1. BaEr₂ZnO₅ (Pnma): r2SCANh (remark: of the electrons alone, at long wavelengths) refraction index 2.00, double refraction 0.0141
2. B1 LiH, structure relaxed at the r²SCAN level: r2SCAN with independent particles and G0W0's gap, at 589 nm refraction index 1.83, double refraction 0.000 [observed: refractive index 1.9 (prism indices at 436-589 nm extrapolated to infinite wavelength)]
3. Ba(N₃)₂ (P2₁/m): PBEsol (remark: of the electrons alone, at long wavelengths) refraction index 1.78, double refraction 0.342
4. chalcopyrite CdSiAs₂: r2SCAN (remark: of the electrons alone, at long wavelengths) refraction index 3.38, double refraction 0.0139
5. inverse spinel CuFe2O4 (Imma), on the r2SCAN+D3 structure: HSE06 (remark: D3 may have made this false; on the structure from r²SCAN+D3, of the electrons alone, at long wavelengths) refraction index 2.34, double refraction 0.160
6. sanmartinite (ZnWO₄), structure relaxed at the r²SCAN level: r2SCAN with independent particles and HSE06's gap, at 589 nm refraction index 2.29, double refraction 0.153 [observed: refractive index 2.2]
7. Ag6Mo10O33 (P-1): r2SCAN0 (remark: of the electrons alone, at long wavelengths) refraction index 2.02, double refraction 0.125
8. β-Ga₂O₃: revPBE+D3 (remark: of the electrons alone, at long wavelengths) refraction index 2.04, double refraction 0.0291 [observed: refractive index 1.9 (β, approximate, near infrared)]
9. chalcopyrite AgGaS₂: r2SCAN (remark: of the electrons alone, at long wavelengths) refraction index 2.49, double refraction 0.0568 [observed: refractive index 2.32 (chalcopyrite), size of the birefringence 0.053 (single crystal, negative uniaxial)]
10. cubic GeTe: HSE06 (remark: of the electrons alone, at long wavelengths) refraction index 8.08, double refraction 0.000 [observed: GeTe (R3m): refractive index 6]
11. LiFePO4 (Pnma), on the r2SCAN+U structure: r2SCAN+U with independent particles and r2SCAN+U's gap, at 589 nm refraction index 1.76, double refraction 0.0120 [observed: refractive index 1.7 (triphylite, at 589 nm, greatest principal value), size of the birefringence 0.007 (triphylite, at 589 nm)]
12. InI (Cmcm): r2SCAN0 (remark: of the electrons alone, at long wavelengths) refraction index 2.69, double refraction 0.155
13. TlCl (Pm-3m): HSE06+D3 (remark: D3 may have made this false; of the electrons alone, at long wavelengths) refraction index 2.23, double refraction 0.000 [observed: refractive index 2.247 (at 589 nm)]
14. zincblende AlP: r2SCAN (remark: of the electrons alone, at long wavelengths) refraction index 2.71, double refraction 0.000 [observed: refractive index 3 (zincblende, at 500 nm)]
15. lawrencite (FeCl2) (R-3m), on the r2SCAN+U+rVV10 structure: r2SCAN+U+rVV10 with independent particles and r2SCAN+U+rVV10's gap, at 589 nm refraction index 1.97, double refraction 0.106 [observed: refractive index 1.567 (lawrencite, at 589 nm, hexagonal crystal)]
16. Ni3(BO3)2 (Pnnm): revPBE+D3 (remark: D3 may have made this false; of the electrons alone, at long wavelengths) refraction index 2.48, double refraction 0.153
17. PbF₂ (Fm3̄m), structure relaxed at the r²SCAN level: r2SCAN with independent particles and HSE06's gap, at 589 nm refraction index 1.84, double refraction 0.000 [observed: refractive index 1.767 (CaF2 type, at 589 nm)]
18. KTaO3 (Pm-3m): r2SCAN (remark: of the electrons alone, at long wavelengths) refraction index 2.21 [observed: refractive index 2.24 (cubic perovskite, at 633 nm, 298 K)]
19. bromellite (BeO): HSEsol (remark: of the electrons alone, at long wavelengths) refraction index 1.72, double refraction 0.0159 [observed: refractive index 1.719 (bromellite (wurtzite type), at 589 nm), size of the birefringence 0.015 (bromellite, at 589 nm)]
20. Bi₄O₃(BO₃)₂ (P2₁/c): LDA (remark: of the electrons alone, at long wavelengths) refraction index 2.36, double refraction 0.0427
21. fluorite CdF2 (Fm-3m): PBE0 (remark: of the electrons alone, at long wavelengths) refraction index 1.58, double refraction 0.000 [observed: refractive index 1.56 (C1 (fluorite), at 589 nm)]
22. rutile (TiO₂): B3LYP (remark: of the electrons alone, at long wavelengths) refraction index 2.50, double refraction 0.239 [observed: refractive index 2.7 (rutile, pigment), size of the birefringence 0.287 (rutile, mean value)]
23. rocksalt KCl: PBE0 (remark: of the electrons alone, at long wavelengths) refraction index 1.48, double refraction 0.000 [observed: refractive index 1.49 (at 1064 nm)]
24. zincblende BP, structure relaxed at the r²SCAN level: r2SCAN with independent particles and HSE06's gap, at long wavelengths refraction index 2.83, double refraction 0.000 [observed: refractive index 3.25 (at 589 nm)]
25. rocksalt LiCl (Fm3̄m): LDA (remark: of the electrons alone, at long wavelengths) refraction index 1.78, double refraction 0.000 [observed: refractive index 1.663 (at 589 nm, grain immersion in white light)]
26. perovskite RbMnF₃: B3LYP (remark: of the electrons alone, at long wavelengths) refraction index 1.51, double refraction 0.000 [observed: refractive index 1.483]
27. brucite Mg(OH)₂: r2SCAN0 (remark: of the electrons alone, at long wavelengths) refraction index 1.54, double refraction 0.0142 [observed: refractive index 1.566 (brucite, single crystal, at 589 nm, mean of principal indices), size of the birefringence 0.02 (brucite, at 589 nm, uniaxial positive)]
28. BGO (Bi₄Ge₃O₁₂): HSE06 (remark: of the electrons alone, at long wavelengths) refraction index 1.97, double refraction 0.000 [observed: refractive index 2.15 (undoped)]
29. BaTi₄O₉ (Pmmn): revPBE+D3 (remark: of the electrons alone, at long wavelengths) refraction index 2.38, double refraction 0.0768 [observed: refractive index 2.41 (orthorhombic, at 589 nm, middle principal value)]
30. CuB2O4 (I-42d): PBEsol (remark: of the electrons alone, at long wavelengths) refraction index 2.29, double refraction 0.223 [observed: refractive index 1.75 (at 589 nm), size of the birefringence 0.0031 (at 800 nm, 293 K, static birefringence at the 1.55 eV probe energy)]
31. BaMnO3 (P63mc), on the r2SCAN+D3 structure: HSE06 (remark: on the structure from r²SCAN+D3, of the electrons alone, at long wavelengths) refraction index 2.14, double refraction 0.479
32. CoNb2O6 (Pbcn), on the r2SCAN+D3 structure: HSE06 (remark: on the structure from r²SCAN+D3, of the electrons alone, at long wavelengths) refraction index 2.24, double refraction 0.119